Relaxed structures from a DFT study of interstitial Pt in Te (P3121)

They can include metastable forms and reference structures, such as a clean host or a free molecule. Learned potentials proposed many of the starting structures, and made any amorphous part.

A periodic cell (PtTe117, charge +2), relaxed in r2SCAN+rVV10:
118
Lattice="11.1806 11.6192 5.9455 -11.1806 11.6192 -5.9455 -6.7084 11.6192 11.8911" pbc="T T T"
Te -9.995 11.66 -3.974
Te -5.055 8.781 -1.978
Te -7.258 12.648 -2.028
Te -5.064 16.516 -1.97
Te -9.847 16.71 -1.643
Te -5.066 6.716 0.008
Te -0.608 6.757 -0.016
Te -7.287 10.623 -0.026
Te -2.832 10.576 0.003
Te -5.065 14.447 0
Te -0.59 14.467 0.008
Te -7.279 18.347 0.013
Te -11.757 18.368 -0.004
Te -2.822 18.36 0.003
Te -0.574 22.208 -0.001
Te -9.609 14.532 0.094
Te 3.362 4.142 1.959
Te -3.295 7.773 1.986
Te 1.172 7.794 1.962
Te -5.514 11.639 1.98
Te -1.037 11.616 1.995
Te 3.427 11.62 1.988
Te -12.262 15.511 2.011
Te -7.748 15.512 2.029
Te -3.284 15.488 1.976
Te 1.188 15.502 1.99
Te -5.454 19.349 1.964
Te 3.456 19.341 2.021
Te -14.459 19.368 1.99
Te -9.896 19.372 2.011
Te -1.036 19.378 1.99
Te -3.246 23.23 1.974
Te -1.175 3.935 2.067
Te -0.601 8.88 3.903
Te -7.276 20.362 3.946
Te -9.402 24.192 3.92
Te -5.047 24.278 3.935
Te -2.949 4.97 4.025
Te -5.06 8.824 3.969
Te 3.888 8.779 3.968
Te 6.139 12.641 3.961
Te -7.306 12.661 3.963
Te -2.816 12.673 3.991
Te 1.645 12.672 3.966
Te -9.541 16.513 4.003
Te -5.054 16.524 3.966
Te -0.608 16.547 3.961
Te 3.875 16.508 3.981
Te -11.732 20.34 3.982
Te -2.827 20.4 3.973
Te 1.644 20.437 3.962
Te -0.598 24.301 3.954
Te -7.331 10.575 5.917
Te 6.174 10.57 5.928
Te -0.577 14.501 5.944
Te -7.297 18.323 5.945
Te -2.843 18.332 5.946
Te 1.652 18.373 5.934
Te -9.496 22.166 5.948
Te -5.05 22.232 5.926
Te -0.571 22.234 5.922
Te -7.261 26.118 5.944
Te 1.633 10.605 5.96
Te -2.741 10.654 5.991
Te -9.551 14.439 5.967
Te 3.889 14.439 5.95
Te -5.069 14.47 5.952
Te 8.339 14.473 5.968
Te -11.752 18.299 5.968
Te -13.972 22.007 6.035
Te -2.867 26.107 5.97
Te -5.584 11.606 7.9
Te -0.881 11.649 7.935
Te 3.531 11.551 7.87
Te -7.776 15.502 7.938
Te -3.329 15.512 7.949
Te 1.259 15.539 7.867
Te 5.658 15.496 7.925
Te -9.963 19.363 7.934
Te -5.514 19.415 7.911
Te -1.053 19.38 7.925
Te 3.439 19.405 7.909
Te -12.175 23.159 7.941
Te -7.726 23.245 7.925
Te -3.277 23.27 7.911
Te 1.212 23.259 7.911
Te -5.503 27.149 7.938
Te -9.844 27.221 8.051
Te -5.116 16.693 9.825
Te -0.485 16.658 9.821
Te -7.314 12.652 9.908
Te -9.556 16.532 9.926
Te 3.893 16.552 9.903
Te -7.309 20.437 9.9
Te 1.645 20.435 9.89
Te -2.831 20.459 9.905
Te -9.515 24.255 9.915
Te -5.057 24.294 9.898
Te -0.589 24.282 9.899
Te -7.306 28.171 9.929
Te -2.908 12.444 9.971
Te -2.852 28.155 9.954
Te -5.052 32.034 9.952
Te -0.137 14.519 11.738
Pt -2.645 14.153 11.892
Te -5.191 14.699 11.941
Te -2.836 18.391 11.88
Te 1.67 18.391 11.878
Te 6.103 18.382 11.9
Te -5.06 22.229 11.88
Te -0.606 22.218 11.879
Te -2.83 26.073 11.906
Te -5.054 29.974 11.911
Te -1.042 19.393 13.867
Te 3.437 19.398 13.876
Te 1.197 23.232 13.862
Te -1.048 27.099 13.89
Te 1.648 20.42 15.858

A periodic cell (PtTe117), relaxed in r2SCAN+rVV10:
118
Lattice="11.1806 11.6192 5.9455 -11.1806 11.6192 -5.9455 -6.7084 11.6192 11.8911" pbc="T T T"
Te -9.897 11.628 -4.022
Te -7.255 12.688 -1.984
Te -9.595 16.551 -1.964
Te -5.041 8.664 -1.934
Te -5.006 16.584 -1.926
Te -0.588 6.727 0.009
Te -7.285 10.615 -0.017
Te -2.784 10.604 0.011
Te -0.554 14.441 0.027
Te -9.556 14.456 -0.014
Te -5.03 14.49 0.004
Te -7.315 18.339 -0.009
Te -11.788 18.363 0.027
Te -2.797 18.36 -0.003
Te -0.56 22.222 -0.009
Te -5.049 6.64 0.058
Te -1.035 3.882 1.975
Te 3.359 3.957 1.976
Te -3.259 7.752 2
Te 1.201 7.768 1.989
Te -5.518 11.64 1.974
Te -1.01 11.642 1.999
Te 3.448 11.634 1.991
Te -12.225 15.501 1.972
Te -7.774 15.507 1.962
Te -3.259 15.525 1.989
Te 1.224 15.496 2.017
Te 3.426 19.266 2.01
Te -14.469 19.371 1.99
Te -10.01 19.387 2.007
Te -5.528 19.379 1.958
Te -1.019 19.398 1.967
Te -3.279 23.264 1.966
Te -7.309 12.677 3.948
Te -2.826 12.677 3.948
Te -9.544 16.545 3.949
Te -5.074 16.573 3.931
Te -2.825 20.447 3.914
Te -0.54 24.294 3.906
Te -2.822 4.918 3.962
Te -5.065 8.783 3.963
Te -0.584 8.794 3.978
Te 3.887 8.786 3.961
Te 1.661 12.655 3.982
Te 6.11 12.663 3.968
Te 3.888 16.512 3.988
Te -0.571 16.558 3.968
Te -11.824 20.424 4.009
Te -7.311 20.423 3.961
Te 1.671 20.392 3.951
Te -5.06 24.288 3.957
Te -9.651 24.184 4.054
Pt -12.534 24.23 5.805
Te -7.345 10.583 5.905
Te -2.846 10.591 5.9
Te -9.546 14.47 5.935
Te -5.073 14.511 5.922
Te -0.591 14.483 5.933
Te 8.355 14.453 5.949
Te -11.78 18.32 5.949
Te -7.304 18.341 5.935
Te 1.645 18.344 5.943
Te -2.867 18.365 5.901
Te -5.051 22.209 5.931
Te -0.579 22.242 5.892
Te -7.311 26.099 5.949
Te -2.829 26.089 5.933
Te 1.664 10.575 5.968
Te 6.099 10.601 5.954
Te 3.888 14.436 5.969
Te -13.991 22.115 5.957
Te -9.473 22.108 6.008
Te -1.03 11.601 7.831
Te -5.578 11.585 7.889
Te -7.758 15.501 7.911
Te 1.197 15.516 7.897
Te -3.326 15.646 7.862
Te -9.976 19.312 7.937
Te -5.532 19.398 7.913
Te -1.089 19.431 7.867
Te 3.428 19.396 7.915
Te -7.662 23.222 7.934
Te -3.258 23.254 7.903
Te 1.189 23.261 7.899
Te -5.478 27.106 7.907
Te 3.372 11.644 7.999
Te 5.662 15.486 7.952
Te -12.068 23.142 8.098
Te -9.794 27.268 8.06
Te -2.868 12.721 9.686
Te -0.553 16.779 9.744
Te -7.303 12.659 9.895
Te -9.527 16.515 9.913
Te 3.867 16.541 9.917
Te -5.106 16.609 9.885
Te -7.303 20.413 9.915
Te -2.853 20.468 9.893
Te 1.64 20.462 9.884
Te -9.392 24.298 9.949
Te -5.03 24.283 9.901
Te -0.592 24.293 9.89
Te -7.251 28.131 9.932
Te -2.825 28.147 9.904
Te -5.104 31.956 9.914
Te -5.077 14.523 11.845
Te 6.119 18.339 11.885
Te -2.84 18.411 11.866
Te 1.682 18.42 11.88
Te -5.042 22.22 11.893
Te -0.596 22.232 11.882
Te -2.815 26.083 11.896
Te -5.073 29.897 11.909
Te -0.582 15.026 12.013
Te -1.038 19.395 13.857
Te 3.467 19.406 13.879
Te 1.183 23.254 13.871
Te -1.031 27.112 13.884
Te 1.653 20.422 15.851

A periodic cell (PtTe117, charge +1, net moment 1 μB), relaxed in r2SCAN+rVV10:
118
Lattice="11.1806 11.6192 5.9455 -11.1806 11.6192 -5.9455 -6.7084 11.6192 11.8911" pbc="T T T"
Te -10.02 11.642 -3.965
Te -5.073 8.803 -1.976
Te -7.285 12.662 -2.013
Te -5.044 16.535 -1.955
Te -9.736 16.64 -1.768
Te -5.054 6.721 0.007
Te -0.598 6.737 0.016
Te -7.3 10.61 -0.01
Te -2.832 10.582 0.003
Te -0.599 14.438 0.021
Te -9.577 14.508 0.041
Te -5.059 14.452 0.011
Te -7.327 18.306 0.001
Te -2.828 18.331 0.011
Te -11.837 18.395 0.042
Te -0.602 22.192 0.005
Te 3.453 4.022 1.977
Te -3.284 7.764 1.99
Te 1.171 7.761 2.008
Te -5.523 11.629 1.983
Te -1.041 11.62 1.987
Te 3.445 11.603 1.988
Te -12.234 15.5 2.005
Te -7.763 15.505 2.013
Te -3.288 15.49 1.997
Te 1.185 15.475 1.997
Te -5.5 19.324 1.968
Te 3.432 19.317 2.03
Te -14.433 19.368 1.99
Te -9.98 19.368 2.006
Te -1.046 19.36 2.002
Te -3.251 23.214 1.982
Te -1.135 3.927 2.074
Te -2.921 4.965 4.032
Te -5.062 8.809 3.969
Te -0.629 8.84 3.964
Te 3.885 8.757 3.966
Te 1.655 12.649 3.964
Te 6.145 12.623 3.966
Te -7.317 12.659 3.96
Te -2.823 12.676 3.977
Te -9.548 16.527 3.996
Te -5.071 16.524 3.985
Te -0.6 16.529 3.973
Te 3.876 16.495 3.988
Te -11.771 20.365 4.003
Te -7.286 20.36 3.952
Te -2.839 20.383 3.982
Te 1.636 20.425 3.978
Te -5.057 24.259 3.95
Te -0.613 24.302 3.962
Te 6.172 10.543 5.934
Te 1.648 10.566 5.945
Te -2.85 18.307 5.949
Te 1.655 18.353 5.945
Te -5.057 22.206 5.942
Te -0.589 22.218 5.932
Te -2.775 10.629 5.967
Te -9.547 14.443 5.964
Te 3.9 14.41 5.96
Te -5.073 14.452 5.97
Te -0.57 14.471 5.953
Te 8.353 14.465 5.975
Te -11.764 18.3 5.98
Te -7.297 18.32 5.962
Te -14.017 21.98 6.036
Te -9.5 22.167 5.953
Te -7.253 26.098 5.955
Te -2.855 26.095 5.978
Te 3.528 11.525 7.864
Te -5.584 11.575 7.902
Te -0.92 11.596 7.919
Te -7.774 15.495 7.945
Te 1.271 15.528 7.861
Te 5.668 15.472 7.932
Te -9.979 19.365 7.944
Te -5.511 19.389 7.928
Te -1.058 19.362 7.926
Te 3.443 19.382 7.92
Te -12.226 23.149 7.948
Te -7.729 23.23 7.932
Te -3.275 23.244 7.923
Te 1.191 23.236 7.922
Te -5.496 27.128 7.95
Te -3.33 15.485 7.964
Te -9.823 27.221 8.052
Te -0.473 16.672 9.809
Te -2.911 12.39 9.939
Te -7.335 12.629 9.909
Te 1.774 12.567 9.858
Te -9.552 16.53 9.935
Te 3.896 16.538 9.907
Te -5.119 16.643 9.864
Te -7.302 20.416 9.916
Te -2.836 20.412 9.927
Te 1.642 20.428 9.89
Te -9.518 24.262 9.914
Te -5.053 24.269 9.912
Te -0.597 24.268 9.908
Te -2.835 28.144 9.948
Te -7.3 28.16 9.943
Te -5.061 31.987 9.952
Te -0.101 14.533 11.716
Pt -2.601 14.15 11.811
Te -5.157 14.627 11.946
Te -2.827 18.337 11.903
Te 1.678 18.382 11.882
Te 6.122 18.362 11.902
Te -5.053 22.199 11.897
Te -0.602 22.195 11.883
Te 3.842 22.183 11.862
Te -2.826 26.061 11.912
Te -5.068 29.93 11.926
Te -1.034 19.37 13.87
Te 3.448 19.383 13.882
Te 1.205 23.213 13.862
Te -1.041 27.088 13.896
Te 1.651 20.4 15.862

A periodic cell (PtTe117, charge +2), relaxed in r2SCAN+rVV10:
118
Lattice="11.1806 11.6192 5.9455 -11.1806 11.6192 -5.9455 -6.7084 11.6192 11.8911" pbc="T T T"
Te -9.975 11.631 -3.995
Te -5.037 8.813 -1.991
Te -7.288 12.709 -2.027
Te -9.528 16.562 -2.003
Te -5.074 16.569 -1.998
Te -5.014 6.747 -0.004
Te -0.597 6.745 0.002
Te -7.257 10.649 -0.029
Te -2.835 10.63 0.011
Te -9.529 14.48 -0.024
Te -5.103 14.492 -0.015
Te -0.598 14.485 0.008
Te -11.754 18.34 -0.005
Te -7.299 18.343 -0.01
Te -2.838 18.306 0.006
Te -0.596 22.17 -0.011
Te -5.481 11.658 1.94
Te -12.213 15.496 1.932
Te -1.007 3.886 1.977
Te 3.445 3.902 1.955
Te -3.223 7.78 1.966
Te 1.202 7.77 1.98
Te 3.424 11.644 1.975
Te -1.041 11.653 1.995
Te -7.757 15.498 1.964
Te -3.289 15.5 1.976
Te 1.159 15.503 2.008
Te -14.46 19.362 1.958
Te -9.974 19.356 1.994
Te -5.5 19.362 1.972
Te -1.065 19.361 1.978
Te 3.43 19.382 1.957
Te -3.255 23.227 1.975
Te 1.657 20.603 3.816
Te -2.789 4.944 3.947
Te -5.058 8.774 3.936
Te 3.901 8.792 3.944
Te 6.233 12.565 3.873
Te -2.879 12.668 3.949
Te -0.686 16.516 3.937
Te -9.552 16.594 3.936
Te -0.591 24.311 3.937
Te -0.571 8.807 3.97
Te -7.303 12.651 3.962
Te 1.655 12.663 3.969
Te -5.081 16.554 3.954
Te 4.13 16.63 3.971
Te -11.784 20.412 3.969
Te -7.287 20.401 3.959
Te -2.85 20.42 3.953
Te -9.509 24.198 3.987
Te -5.045 24.274 3.952
Te -7.275 10.568 5.942
Te -2.846 10.579 5.946
Te 1.66 10.572 5.936
Te 6.152 10.565 5.926
Te -0.759 14.385 5.866
Te -9.531 14.462 5.934
Te -5.101 14.468 5.941
Te 4.14 14.477 5.883
Te -11.767 18.322 5.935
Te -7.291 18.336 5.948
Te -2.876 18.348 5.938
Te -13.98 22.238 5.926
Te -5.073 22.209 5.946
Te -0.595 22.256 5.925
Te -7.305 26.083 5.926
Te -2.825 26.078 5.916
Te 8.381 14.455 5.957
Pt 2.414 16.42 5.953
Te -9.525 22.166 5.973
Te 1.448 18.764 6.072
Te -5.492 11.612 7.933
Te -1.056 11.613 7.916
Te 3.446 11.595 7.917
Te 1.065 15.337 7.876
Te -3.314 15.501 7.908
Te -9.977 19.353 7.925
Te -5.534 19.389 7.933
Te -12.198 23.284 7.892
Te -7.749 23.253 7.931
Te -3.313 23.269 7.934
Te 1.231 23.251 7.886
Te -5.531 27.129 7.902
Te -9.985 27.161 7.903
Te -7.704 15.507 7.973
Te 5.818 15.534 7.991
Te -1.168 19.455 7.966
Te 3.473 19.511 7.981
Te -2.813 28.179 9.845
Te -7.288 12.63 9.909
Te -2.831 12.687 9.885
Te -9.517 16.52 9.919
Te 3.898 16.509 9.865
Te -5.104 16.56 9.883
Te -0.658 16.713 9.914
Te -7.331 20.438 9.907
Te 1.646 20.478 9.938
Te -9.532 24.323 9.91
Te -5.108 24.345 9.907
Te -0.572 24.285 9.863
Te -7.304 28.174 9.896
Te -5.056 32.016 9.898
Te -2.934 20.487 9.95
Te -0.59 14.591 11.842
Te -2.754 26.068 11.789
Te -5.055 14.483 11.875
Te 6.114 18.314 11.872
Te -2.802 18.356 11.865
Te 1.669 18.364 11.88
Te -0.565 22.21 11.859
Te -5.123 22.274 11.911
Te -5.069 29.947 11.884
Te -0.762 26.946 13.543
Te 1.312 23.16 13.811
Te -1.002 19.389 13.864
Te 3.471 19.359 13.865
Te 1.67 20.384 15.849

A periodic cell (PtTe54, charge +2), relaxed in r2SCAN+rVV10 with forces of up to 0.15 eV/Å left:
55
Lattice="-13.4167 0 0 -6.7084 -11.6192 0 -6.7084 3.8731 11.8911" pbc="T T T"
Te -13.713 -8.783 0.038
Te -11.731 -4.909 0.013
Te -5.045 -1.087 0.015
Te -17.072 -7.529 1.814
Te -12.288 0.015 1.935
Te -11.829 -7.769 1.978
Te -7.741 -7.704 1.988
Te -14.478 -3.868 1.977
Te -9.977 -3.817 1.994
Te -5.526 -3.812 1.995
Te -7.813 -0.032 2.021
Te -3.218 -0.023 1.961
Pt -15.034 -9.063 2.306
Te -13.917 -6.994 3.853
Te -16.232 -2.794 3.911
Te -11.796 -2.82 3.921
Te -9.758 0.93 3.899
Te -14.016 1.053 3.922
Te -9.528 -6.703 3.952
Te -18.638 -6.618 4.032
Te -7.249 -2.849 3.998
Te -4.957 0.968 3.954
Te -18.495 -8.802 5.933
Te -16.273 -4.906 5.915
Te -11.862 -4.944 5.892
Te -14.056 -1.054 5.927
Te -13.914 -8.909 6.003
Te -22.958 -8.85 5.97
Te -20.715 -4.934 6.011
Te -18.442 -1.101 5.971
Te -9.559 -1.19 6.077
Te -21.159 -7.734 7.94
Te -16.69 -7.703 7.861
Te -12.163 -7.739 7.927
Te -14.503 -3.835 7.891
Te -10.136 -3.826 7.912
Te -16.657 0.022 7.938
Te -12.259 0.034 7.917
Te -18.914 -3.853 7.969
Te -7.757 -0.065 7.985
Te -14.017 -6.74 9.832
Te -11.912 -2.755 9.839
Te -22.913 -6.69 9.921
Te -18.432 -6.745 9.863
Te -16.241 -2.754 9.851
Te -20.717 -2.731 9.874
Te -18.463 1.052 9.883
Te -14 1.09 9.875
Te -9.558 1.089 9.866
Te -12.011 -4.952 11.752
Te -7.352 2.77 11.845
Te -16.196 -4.881 11.883
Te -14.033 -1.011 11.883
Te -9.598 -0.978 11.86
Te -16.316 2.808 11.85

A periodic cell (PtTe117), relaxed in r2SCAN+rVV10:
118
Lattice="11.1806 11.6192 5.9455 -11.1806 11.6192 -5.9455 -6.7084 11.6192 11.8911" pbc="T T T"
Te -9.984 11.632 -3.97
Te -7.299 12.69 -1.991
Te -5.112 16.534 -2.002
Te -9.543 16.554 -1.983
Te -5.001 8.796 -1.944
Te -2.941 18.369 -0.063
Te -5.021 6.711 0.039
Te -0.578 6.736 0.025
Te -2.838 10.54 0.033
Te -7.289 10.623 0.004
Te -0.66 14.392 0.045
Te -9.513 14.465 -0.012
Te -5.061 14.462 -0.006
Te -11.746 18.325 0.037
Te -7.308 18.342 0.003
Te -0.59 22.219 -0.006
Te -3.232 15.475 1.932
Te -1.076 19.268 1.912
Te -1.027 3.89 1.997
Te 3.411 3.894 1.968
Te -3.244 7.769 2.025
Te 1.209 7.768 2
Te -1.048 11.531 2.025
Te 3.436 11.636 2.001
Te -5.499 11.655 1.973
Te -12.18 15.457 1.975
Te -7.735 15.518 1.965
Te -14.45 19.431 1.951
Te -9.966 19.37 2.013
Te -5.512 19.381 1.971
Te -3.273 23.258 1.982
Te 1.248 15.457 2.206
Te 3.609 19.55 2.155
Te -16.243 20.642 3.832
Te -7.304 12.718 3.919
Te -5.05 16.559 3.91
Te -2.801 20.4 3.897
Te -2.81 4.922 3.986
Te -5.052 8.831 3.97
Te -0.58 8.791 3.995
Te 3.881 8.799 3.965
Te 1.644 12.582 4.022
Te -2.82 12.661 3.959
Te 6.114 12.694 3.972
Te -9.514 16.557 3.955
Te 4.015 16.58 4.018
Te -11.76 20.424 3.986
Te -7.288 20.428 3.976
Te 1.64 20.446 4.01
Te -5.052 24.301 3.972
Te -0.595 24.287 3.956
Te -0.626 16.536 4.062
Te -7.356 10.623 5.91
Te -9.519 14.474 5.942
Te -5.069 14.499 5.902
Te -2.868 18.358 5.929
Te -0.614 22.213 5.949
Te -13.982 22.289 5.941
Te 1.663 10.534 6.009
Te -2.839 10.595 5.958
Te 6.105 10.613 5.956
Te -0.606 14.452 6.002
Te 3.921 14.491 5.972
Te 8.367 14.48 5.959
Te -11.699 18.363 5.972
Te -7.289 18.359 5.95
Te 1.654 18.352 5.968
Te -9.52 22.223 5.959
Te -5.047 22.231 5.964
Te -7.28 26.113 5.967
Te -2.821 26.069 5.968
Te -1.051 11.624 7.934
Te -5.572 11.663 7.884
Te -7.728 15.505 7.92
Te -3.31 15.53 7.909
Te -9.907 19.382 7.94
Te -5.508 19.393 7.937
Te -1.075 19.384 7.915
Te 3.432 19.403 7.937
Te -12.186 23.277 7.931
Te 1.173 23.259 7.92
Te -10.072 27.087 7.893
Te -5.518 27.179 7.941
Te 3.451 11.637 7.958
Te 1.187 15.508 7.954
Te 5.701 15.525 7.958
Te -7.756 23.251 7.954
Te -3.31 23.295 7.963
Te -7.461 28.282 9.739
Te -7.336 12.691 9.911
Te -2.849 12.71 9.883
Te 1.656 12.682 9.931
Te -9.493 16.549 9.916
Te -5.09 16.563 9.901
Te -0.619 16.559 9.902
Te 3.894 16.563 9.922
Te -7.283 20.432 9.93
Te -2.845 20.451 9.897
Te 1.615 20.46 9.876
Te -9.59 24.223 9.918
Te -0.599 24.318 9.908
Te -2.731 28.157 9.911
Te -5.118 24.375 9.963
Te -4.599 30.245 11.785
Te -5.084 14.482 11.883
Te -0.649 14.455 11.859
Te -2.85 18.358 11.883
Te 1.615 18.39 11.87
Te 6.121 18.379 11.898
Te -0.607 22.239 11.889
Te -5.055 22.253 11.901
Te -2.765 26.114 11.929
Pt -6.269 28.332 12.015
Te 3.356 19.526 13.811
Te -1.062 19.382 13.861
Te 1.176 23.281 13.865
Te -0.956 27.131 13.894
Te 1.56 20.501 15.83

A periodic cell (PtTe54), relaxed in r2SCAN+rVV10:
55
Lattice="-13.4167 0 0 -6.7084 -11.6192 0 -6.7084 3.8731 11.8911" pbc="T T T"
Te -9.524 -8.757 0.006
Te -5.106 -8.797 0.014
Te -13.984 -1.047 0.026
Te -11.716 -4.825 0.053
Te -5.315 -3.93 1.824
Te -7.72 0.154 1.752
Te -16.695 -7.568 1.907
Te -12.235 -7.691 1.973
Te -7.739 -7.681 1.989
Te -14.384 -3.828 1.994
Te -10.027 -3.761 2.05
Te -12.144 0.08 2.014
Te -3.168 0.07 1.98
Te -16.273 -10.379 3.769
Te -14.023 -6.71 3.92
Te -9.505 -6.677 3.949
Te -18.448 -6.643 3.921
Te -16.161 -2.792 3.927
Pt -8.458 -1.074 3.887
Te -13.956 1.1 3.934
Te -4.966 1.071 3.915
Te -6.845 -3.039 4.045
Te -11.867 -2.883 3.992
Te -14.154 -8.907 5.866
Te -9.569 -8.818 5.931
Te -16.246 -4.893 5.943
Te -18.506 -8.732 5.952
Te -11.924 -5.103 5.98
Te -18.379 -1.005 5.975
Te -14.025 -0.997 5.956
Te -20.724 -5.082 6.073
Te -9.748 -1.297 6.091
Te -7.852 -0.047 7.844
Te -12.336 -7.811 7.892
Te -21.218 -7.702 7.94
Te -16.684 -7.684 7.903
Te -18.902 -3.85 7.943
Te -14.475 -3.818 7.938
Te -12.251 0.082 7.948
Te -10.13 -4.046 7.975
Te -16.666 0.108 7.969
Te -23.034 -6.618 9.834
Te -20.684 -2.681 9.812
Te -9.513 1.093 9.841
Te -13.998 -6.709 9.89
Te -18.412 -6.641 9.881
Te -16.224 -2.759 9.887
Te -11.817 -2.839 9.891
Te -18.506 1.141 9.864
Te -13.961 1.124 9.917
Te -20.713 -4.738 11.821
Te -9.525 -1.013 11.842
Te -16.285 2.862 11.84
Te -13.985 -1.023 11.885
Te -11.644 2.852 11.869

A periodic cell (PtTe117), relaxed in r2SCAN+rVV10:
118
Lattice="11.1806 11.6192 5.9455 -11.1806 11.6192 -5.9455 -6.7084 11.6192 11.8911" pbc="T T T"
Te -9.984 11.619 -3.957
Te -5.109 8.71 -1.975
Te -7.352 12.681 -1.956
Te -9.549 16.533 -1.966
Te -5.06 16.515 -1.989
Te -5.085 6.649 0.028
Te -0.601 6.681 0.031
Te -2.85 10.537 0.001
Te -7.309 10.575 0.01
Te -5.05 14.437 -0.001
Te -0.61 14.41 -0.016
Te -9.539 14.46 0.023
Te -7.29 18.305 -0.03
Te -2.771 18.304 -0.032
Te -0.567 22.18 0.01
Te -11.739 18.324 0.072
Te -5.338 19.195 1.832
Te -1.03 3.835 2.012
Te 3.426 3.87 1.99
Te -3.291 7.692 1.997
Te 1.175 7.722 2.002
Te -5.512 11.588 1.99
Te -1.062 11.567 1.978
Te 3.421 11.598 1.958
Te -3.24 15.435 1.977
Te -12.238 15.459 1.994
Te -7.734 15.476 1.993
Te 1.166 15.475 1.958
Te -14.459 19.326 1.979
Te -0.996 19.359 1.973
Te 3.397 19.354 1.956
Te -3.204 23.191 1.99
Te -10.013 19.434 2.051
Te 3.883 8.772 3.947
Te 1.617 12.669 3.909
Te -0.607 16.55 3.938
Te 3.843 16.584 3.907
Te -2.784 20.388 3.946
Te 1.634 20.425 3.942
Pt -8.533 22.032 3.855
Te -5.016 24.23 3.942
Te -2.823 4.882 3.982
Te -5.075 8.739 3.973
Te -0.632 8.749 3.988
Te -7.29 12.632 3.972
Te -2.831 12.616 3.974
Te 6.128 12.636 3.974
Te -5.021 16.449 3.962
Te -9.525 16.51 3.971
Te -11.876 20.348 4.02
Te -0.593 24.278 3.969
Te -6.879 20.101 4.071
Te 1.593 10.579 5.848
Te 6.229 10.533 5.927
Te -9.559 14.421 5.947
Te -0.614 14.494 5.942
Te 3.853 14.545 5.899
Te -11.868 18.202 5.947
Te -2.817 18.318 5.946
Te 1.626 18.345 5.937
Te -14.054 22.215 5.938
Te -7.385 25.963 5.881
Te -7.293 10.554 5.959
Te -2.822 10.559 5.973
Te -5.053 14.4 5.966
Te 8.366 14.412 6
Te -4.99 22.178 5.958
Te -0.576 22.19 5.955
Te -2.828 26.029 5.953
Te -7.299 18.078 6.091
Te -9.722 22.006 6.133
Te 3.447 11.67 7.716
Te -5.5 11.59 7.933
Te -3.292 15.481 7.937
Te 5.644 15.464 7.921
Te 1.12 15.622 7.903
Te 3.425 19.345 7.933
Te -1.055 19.374 7.932
Te -7.807 23.141 7.91
Te -3.253 23.234 7.948
Te 1.209 23.218 7.942
Te -12.313 23.261 7.943
Te -5.563 27.019 7.87
Te -10.011 27.083 7.901
Te -1.011 11.64 7.95
Te -7.805 15.448 7.975
Te -10.085 19.14 7.988
Te -5.538 19.283 7.981
Te 1.574 12.755 9.789
Te -7.297 12.638 9.918
Te -2.839 12.668 9.892
Te -9.601 16.508 9.947
Te -5.087 16.516 9.925
Te 3.845 16.484 9.901
Te -0.666 16.626 9.908
Te -7.336 20.361 9.917
Te -2.846 20.419 9.907
Te 1.645 20.395 9.908
Te -9.561 24.229 9.892
Te -5.088 24.271 9.888
Te -0.574 24.259 9.921
Te -7.307 28.09 9.863
Te -2.871 28.114 9.891
Te -5.078 32.007 9.883
Te -5.067 14.437 11.908
Te -0.663 14.529 11.881
Te -2.855 18.335 11.904
Te 1.644 18.311 11.886
Te 6.113 18.279 11.89
Te -5.072 22.192 11.879
Te -0.583 22.177 11.906
Te -2.87 26.028 11.879
Te -5.087 29.932 11.861
Te 3.455 19.322 13.846
Te -1.037 19.338 13.87
Te 1.206 23.209 13.884
Te -1.089 27.056 13.859
Te 1.673 20.393 15.83

A periodic cell (PtTe54), relaxed in r2SCAN+rVV10 with forces of up to 0.19 eV/Å left:
55
Lattice="-13.4167 0 0 -6.7084 -11.6192 0 -6.7084 3.8731 11.8911" pbc="T T T"
Te -5.154 -8.803 0.013
Te -11.709 -4.905 0.002
Te -2.904 -4.901 0.008
Te -13.998 -8.899 0.082
Te -16.74 -7.69 1.923
Te -5.461 -3.807 1.92
Te -7.724 0.042 1.947
Te -3.232 0.036 1.936
Te -12.194 -7.739 1.99
Te -7.75 -7.726 1.964
Te -14.467 -3.864 1.959
Te -9.955 -3.836 1.99
Te -12.205 0.005 1.951
Te -7.241 -2.669 3.804
Te -13.992 -6.707 3.901
Te -9.544 -6.721 3.891
Te -18.466 -6.628 3.897
Te -11.793 -2.862 3.898
Te -16.218 -2.799 3.925
Te -13.964 1.049 3.9
Te -9.509 1.105 3.859
Te -4.969 1.065 3.904
Te -7.324 -4.737 5.822
Te -9.523 -1.135 5.846
Te -22.941 -8.809 5.913
Te -18.481 -8.757 5.895
Te -14.016 -8.84 5.916
Te -11.944 -5.032 5.871
Te -16.254 -4.896 5.938
Te -13.989 -1.056 5.911
Te -18.376 -1.025 5.923
Pt -8.01 -2.821 7.511
Te -12.246 -7.762 7.894
Te -21.168 -7.695 7.88
Te -16.704 -7.696 7.878
Te -14.459 -3.853 7.911
Te -7.73 -0.072 7.905
Te -12.183 0.004 7.877
Te -16.595 0.057 7.903
Te -10.317 -4.013 8.029
Te -18.905 -3.676 7.965
Te -18.445 -6.648 9.831
Te -9.509 1.045 9.836
Te -13.942 1.087 9.829
Te -22.939 -6.743 9.866
Te -13.992 -6.716 9.859
Te -16.184 -2.802 9.874
Te -18.37 1.073 9.861
Te -11.953 -2.778 9.951
Te -20.648 -2.775 10.097
Te -11.727 2.851 11.831
Te -16.237 -4.929 11.87
Te -13.995 -0.995 11.869
Te -20.707 2.792 11.861
Te -16.237 2.779 11.86
